compound; symmetry; system; method; remark; result; experiment
O4SeSiY2; Pbcm; -; HSE06; -; calculated Eg 3.58 eV; -
Al2Se5Zn2; P2_1; -; HSEsol; -; calculated Eg 3.04 eV; -
Ag7BaF48FeV7; Cm; -; r2SCAN; -; calculated Eg 0.16 eV; -
O4Zn2Zr; R-3; -; r2SCAN; -; "density ρ 5.05 g/cc; cohesive energy 5.25 eV per atom"; -
Hf2N3Pb2Zr; I4/mmm; -; r2SCAN; -; ΔEf -1.21 eV per atom; -
Bi2MgS4; Fd-3m; -; HSE06; -; magnetic moment 0.00 μB per atom; -
C5O4Zr8; P2_1/m; -; r2SCAN; -; volume 12.6 Å³ per atom; -
pyrochlore neodymium dititanate; -; -; r2SCAN; 4f moments left out; magnetic moment 0.00 μB per atom; -
copper(II) chromate; P2_1/m; -; r2SCAN+U+rVV10; -; "elastic shear modulus 38 GPa; modulus of elasticity 96 GPa"; -
Al2Ni; Fm-3m; -; r2SCAN; -; magnetic moment 0.00 μB per atom; -
N4TiZn2Zr; Pc; -; HSE06; -; volume 12.8 Å³ per atom; -
NdSe3Tl3; P2_1/m; -; HSE06; 4f levels left out; "calculated min. direct gap 1.91 eV; calculated band gap with SOC 1.40 eV"; -
Al6F27RbSi2; P-6m2; -; HSE06; -; calculated Eg 9.35 eV; -
PaSeSi; Pnma; -; r2SCAN; -; ΔEf -0.99 eV per atom; -
Sr2Ga2O5; P21/c; -; derived from HSE06, and from the study of self-trapping (r2SCAN, with the carrier's self-interaction removed), with any spin-orbit correction; -; calculated separation of the self-trapped hole level from the CBM (any SOC correction included in the gap) 2.20 eV; -
O4Sr3Yb; Pm-3m; -; r2SCAN; -; volume 16.4 Å³ per atom; -
Hf4PdAu; Cmmm; -; r2SCAN; -; mean formation energy of a set of vacancies 2.04 eV; -
O3PrV; Pnma; -; r2SCAN+U; -; volume 12.1 Å³ per atom; O3PrV (Pm-3m): volume 11.77 Å³/atom (diffraction)
Ac2GeMgO6; R32; -; HSE06; -; "calculated min. direct gap 3.88 eV; calculated band gap with SOC 3.76 eV; density ρ 8.78 g/cc; formation energy ΔEcp relative to the most competing phases 60 meV per atom"; -
O5SbTa; P2_1/c; -; HSE06; -; "calculated min. direct gap 4.55 eV; calculated band gap with SOC 4.54 eV"; -
FO3SbZn; Cm; -; HSE06; -; "calculated min. direct gap 2.92 eV; calculated band gap with SOC 2.80 eV"; -
AsGeMo3W25; P4mm; -; r2SCAN; -; "elastic shear modulus 157 GPa; modulus of elasticity 399 GPa"; -
Ag2CuO4P; P1; start: r²SCAN; G0W0 from r2SCAN; -; "lowest direct r2SCAN+G0W0 bandgap 2.17 eV; direct QP gap minus fundamental QP gap (G_0W_0 from r2SCAN) 0.63 eV"; -
Ir4Ni8O32PdPt3; P2; -; r2SCAN; -; incompressibility 187 GPa; -